According to r2SCAN, SbP3 (space group R3) has a volume of 23.1 Å³ per atom.
According to r2SCAN, Nb4Si4BiSb3 (space group I4mm) has a volume of 18.6 Å³ per atom.
At the PBEsol level, ZnKP (space group P6₃/mmc) shows a volume of 23.6 Å³ per atom. Measurements on it find a volume of 24.48 Å³/atom (diffraction).
According to HSE06, alpha-CrSr₂O₄ has a volume of 12.8 Å³ per atom. Measurements on CrSr2O4 (Pna21) find a volume of 14.80 Å³/atom (diffraction).